Calculated properties

As measured, BN (hexagonal (layered), P63/mmc) has a smallest direct gap of 6.42 eV (film, 300 K, photocurrent excitation spectroscopy). According to LDA, w-BN (+1.2% [1-100] uniaxial strain) has a theoretical smallest direct gap of 8.015 eV.
According to r2SCAN+rVV10, MoCuNi2 (I-4m2) has an electronic density of states near the Fermi level (within about 0.2 eV) of 0.936 states/eV per atom and a mean Fermi speed of 2.302 10⁵ m/s.
According to HSE06, ZrAgIn (Cmcm) has an electronic density of states near the Fermi level (within about 0.4 eV) of 0.561 states/eV per atom.
According to vdW-DF3-opt1, LaRhSi2 (R-3m) (remark: doubtful: it includes the strain energy of another functional's geometry) has a formation enthalpy of -0.92 eV/atom.
According to OFR2, Fe7Ga (I4/mmm) (under biaxial strain of -1.5% in the (110) plane) has a theoretical electronic band gap of 0.00 eV.
At the Stillinger-Weber (force field) level, Zn4SeS2Te (Cm) (+2.4% [100] uniaxial strain) shows an average volume per atom of 23.1 A^3/atom.
At the optB88-vdW level, AlNbO4 (F-43m) shows a G_VRH of 17.25 GPa, a modulus of elasticity (Hill average) of 48.65 GPa, an elastic constant C11 of 105.0 GPa, an elastic constant C12 of 83.06 GPa and an elastic constant C44 of 23.35 GPa.
According to PET-MAD-S 1.6 (machine-learned potential), KLaBaF6 (P3) (remark: doubtful) has a formation enthalpy of -4.12 eV/atom.
At the LAK level, AuZnGa (P-62m) shows a theoretical electronic band gap of 0.00 eV.
At the r2SCAN level, Ba2SiS4 (P21/m) shows a formation enthalpy of -1.92 eV/atom.
At the MS2 level, KLi2Bi (Pmmn) shows a theoretical electronic band gap of 0.50 eV.
At the SevenNet-0 (machine-learned potential) level, LaScZn4 (P6/mmm) shows an elastic constant C44 of 11.72 GPa, a Poisson's ratio (Hill) of 0.382, a longitudinal wave velocity of the polycrystalline aggregate of 3.655 km s⁻¹, a transverse wave speed c_T in a polycrystalline solid of 1.600 km s⁻¹ and a Debye temperature from elastic constants of 197.6 K.
According to HSE12s, MnGaGe (P4/nmm) (remark: doubtful) has a lowest ω_opt(Γ) (< 0 if imaginary) of 68.42 cm^-1.
According to MACE-MPA-0 (machine-learned potential), HfTa2Ge2Si4 (C222) has a formation enthalpy of -0.38 eV/atom.
According to PBEsol+D3(BJ), MgZnGa4O8 (F-43m) has an average volume per atom of 10.4 A^3/atom.
According to HISS, PbGe2Si5 (Cm) (in the Sn2PbSi5 lattice) has a theoretical smallest direct gap of 0.766 eV.